In experiments on BaSO4 (Pnma), the volume is 14.44 Å³/atom (293 K, diffraction).
Q: What does r2SCAN+D3(BJ)-ATM give for BaSO4 in Pnma?
A: The V/N is 14 Å³ per atom.

Q: What does DFT-r2SCAN give for Bi substituting for Sn (4-fold site) in Ca2Rh4Sn3Sb in C222 (1 in 9)?
A: The density of states within about 0.4 eV of the Fermi energy is 0.495 states/eV per atom.

Q: What does LC-ωPBE give for a substitutional As impurity at the Sb site (As_Sb) in ordered In0.5Al0.5P0.5Sb0.5 in P2221 (x_As = 6.25%) (remark: doubtful: differences from other cells or methods may come from unequal k-meshes, smearings or other settings)?
A: The calculated maximum bandgap in the neighbourhood of the Fermi energy is 5.396 eV and the calculated E_LUMO − E_HOMO is 5.396 eV.

Task: estimate the DFT-PBEsol result for a two-dimensional (2D) nanosheet of CoC4N2H4Cl2 (remark: doubtful).
Answer: electron affinity 4.1 eV

Task: estimate the DFT-HSE06 result for a (11-20)-oriented surface of Li2Ba2SbBi in P-6m2 (t_film = 12.3 Å).
Answer: surface formation energy 0.7 J/m2

Q: What does DFT-PBEsol give for Ru3Hf3Ge2Si in P-62m?
A: The formation energy is -0.9 eV per atom.

Task: estimate the BEEF-vdW result for a neutral Co antisite on the Ru site (Co_Ru) (site 3 of 3) in CoRu3Y2Si4 in P-4m2 (supercell size: 30 atoms).
Answer: density of states within about 0.4 eV of the Fermi energy 0.469 states/eV per atom

Q: What does DFT (LDA) give for GaPt2Ti3 in P4/mmm?
A: The density of states within about 0.4 eV of the Fermi energy is 0.947 states/eV per atom.